Computed values

rhombohedral K₂ZrAs₂O₆ (space group R-3m, rhombohedral) | r2SCANh | E_f: -2.20 eV per atom
rhombohedral RbTaF₆ (rubidium hexafluorotantalate(V)) (space group R-3, rhombohedral) | r2SCAN meta-GGA | E_f: -3.52 eV per atom
rhombohedral ZnCoO₂ (space group R-3m, rhombohedral) | r2SCAN+U | E_f: -1.41 eV per atom
rhombohedral LiNiF₆ (space group R-3, rhombohedral) | r2SCAN+U | E_f: -1.69 eV per atom
monoclinic Hg₂AsP₂Br (space group C2/c, monoclinic) | r2SCAN+rVV10 | E_f: -0.20 eV per atom
hexagonal Mo (molybdenum) (space group P6₃/mmc, hexagonal) | r2SCAN meta-GGA | E_f: 0.50 eV per atom
orthorhombic LaPt₂Si (space group Cmcm, orthorhombic) | r2SCAN meta-GGA | E_f: -1.23 eV per atom
orthorhombic CsSbB₂O₆ (space group Pna2₁, orthorhombic) | r2SCAN meta-GGA | E_f: -2.19 eV per atom
orthorhombic CsGeBr₃ (cesium tribromogermanate) (space group Amm2, orthorhombic) | r2SCAN+rVV10 | E_f: -1.24 eV per atom
Bi2Sn3Se6 (space group C2/m) | r2SCAN+rVV10 | E_f: -0.42 eV per atom
AlO(OH) (space group Pmn21) | r2SCAN meta-GGA | E_f: -2.48 eV per atom; vs experimental value: Al2O3(H2O) (α-Al2O3·H2O): formation enthalpy = -471.8 kcal/mol (298.16 K)
MgInSiSe3 (space group P-31m) | r2SCAN+rVV10 | E_f: -0.77 eV per atom
monoclinic Cs₄MoO₅ (space group C2, monoclinic) | r2SCAN meta-GGA | E_f: -1.98 eV per atom
tetragonal LiCu₂As₂ (space group I4/mmm, tetragonal) | r2SCAN meta-GGA | E_f: -0.24 eV per atom
tetragonal (H₃O)ReO₄ (space group P4₁, tetragonal) | r2SCAN+rVV10 | E_f: -1.38 eV per atom
orthorhombic Ca₂SnSe₄ (space group Cmmm, orthorhombic) | r2SCAN+rVV10 | E_f: -1.47 eV per atom
hexagonal Ni₃Sn (space group P6₃/mmc, hexagonal) | DFT (PBEsol) | E_f: -0.22 eV per atom; vs experimental value: formation enthalpy = -93.8 kJ/mol
CaTl2Bi (space group Fm-3m) | DFT (PBEsol) | E_f: -0.28 eV per atom
hexagonal YPd₂Al (space group P6₃/mmc, hexagonal) | r2SCAN meta-GGA | E_f: -0.96 eV per atom
monoclinic KIO₃ (potassium iodate) (space group Pc, monoclinic) | r2SCAN meta-GGA | E_f: -0.99 eV per atom; vs experimental value: KIO3 (P1): formation enthalpy = -508.4 kJ/mol (298 K)
rhombohedral KCd₄P₃ (space group R-3m, rhombohedral) | HSE06 hybrid DFT | E_f: -0.27 eV per atom
tetragonal KLi₂BN₂ (space group I4/mmm, tetragonal) | r2SCAN meta-GGA | E_f: -0.85 eV per atom
cubic LiMgN (lithium magnesium nitride) (space group F-43m, cubic) | r2SCAN meta-GGA | E_f: -0.78 eV per atom
cubic CaN₂ (calcium pernitride) (space group Pa-3, cubic) | r2SCAN meta-GGA | E_f: -0.55 eV per atom
SrAg2 (space group Fd-3m) | r2SCAN meta-GGA | E_f: -0.19 eV per atom
rhombohedral TlIF₆ (space group R-3, rhombohedral) | r2SCAN+rVV10 | E_f: -1.75 eV per atom
tetragonal Ti₂O₃ (dititanium trioxide) (space group P-4m2, tetragonal) | DFT (PBEsol) | E_f: -3.00 eV per atom; vs experimental value: Ti2O3 (II): formation enthalpy = -367 kcal/mol, or -3.18 eV/atom (298 K)
rhombohedral KSn₂Sb₂ (space group R-3m, rhombohedral) | r2SCAN+rVV10 | E_f: -0.26 eV per atom
CaTaN2 (space group R-3m) | r2SCAN meta-GGA | E_f: -1.43 eV per atom; vs experimental value: formation enthalpy = -643.7 kJ/mol (powder, high-temperature oxide melt drop solution calorimetry)
tetragonal CrSBr (chromium thiobromide) (space group P4₂/mmc, tetragonal) | r2SCAN+rVV10 | E_f: -1.04 eV per atom
orthorhombic YRh₂Zn₃ (space group Cmmm, orthorhombic) | r2SCAN meta-GGA | E_f: -0.57 eV per atom
pyrite-type CdS₂ | HSE06 hybrid DFT | E_f: -0.43 eV per atom